Calculated properties

formula & symmetry & case & lab value & method & remark & result \\
\hline
wurtzite cadmium telluride & P6$_3$mc, no. 186 & - & CdTe (phase not stated): electronic permittivity = 7.2 (80 K); CdTe (zincblende, F-43m): refractive index = 2.75 (at 1400 nm, 300 K) & GGA-PBE & doubtful & average ε$_∞$ 8.484; directionally averaged long-wavelength refractive index 2.913 \\
Ga$_3$N$_2$P & P3m1, no. 156 & - & - & GGA-PBEsol & - & cell volume per atom 14 Å³/atom \\
hcp yttrium & P6$_3$/mmc, no. 194 & - & volume = 33.01 Å³/atom (diffraction) & MEAM (force field) & - & cell volume per atom 33 Å³/atom \\
chalcopyrite As$_2$MgSn & - & - & - & PW91 & - & cell volume per atom 29 Å³/atom \\
lithium vanadium niobium sulfide Li$_2$VNbS$_6$ & R3, no. 146 & - & - & GGA-PBE & - & cell volume per atom 19 Å³/atom \\
MoSnSe4 & - & sheet & - & GGA-PBE & - & E$_{vac}$ − E$_F$ 5.2 eV \\
BGaP$_2$ & P3m1, no. 156 & - & - & HSE06@PBE & - & theoretical minimum direct energy gap 1.843 eV \\
cobalt hafnium silicide Co$_2$HfSi$_2$ & I4/mmm, no. 139 & at 8 GPa & - & PET-MAD-S 1.6 (machine-learned potential) & - & cell volume per atom 13 Å³/atom \\
ordered Mg$_{0.5}$Cd$_{0.5}$Te & P$\bar{4}$m2, no. 115 & - & - & GGA-PBE & - & lowest q = 0 optical phonon frequency ν$_{opt}$ (minus sign if imaginary) 44.28 cm⁻¹; average ε$_∞$ 6.887; directionally averaged long-wavelength refractive index 2.624 \\
InS & P-6m2 & - & - & PET-MAD-S 1.6+D3(BJ) (machine-learned potential) & - & lowest q = 0 optical phonon frequency ν$_{opt}$ (minus sign if imaginary) 21.95 cm⁻¹ \\
C$_2$GePb$_3$ & P3m1, no. 156 & - & - & PBEsol+SOC & - & density of electronic states g(E) within roughly 0.4 eV on either side of the Fermi level 0.247 states/eV per atom \\
Ni-Au compound Ni$_7$Au & Fm$\bar{3}$m, no. 225 & - & - & GGA-PBEsol & - & cell volume per atom 11 Å³/atom \\